{"formula": "SnGe(11-20) surface", "sg": "No. 186", "case": "film thickness: 8.6 Å, termination: H", "xc": "PW91", "EA [eV]": 3.95}
{"formula": "Sn2SeSTe2", "case": "two-dimensional crystal", "xc": "PBE", "work function Φ [eV]": 5.18}
{"formula": "Ni2CoSi6(11-20) surface", "sg": "No. 164", "case": "film thickness 3.8 Å", "xc": "WC", "remark": "doubtful: it includes the strain energy of another functional's geometry", "γ_surf [J m-2]": 1.73}
{"formula": "molybdenum", "xc": "r2SCAN", "V/N [Å³/atom]": 15.6, "expt.": "volume 15.57 Å³/atom (diffraction)"}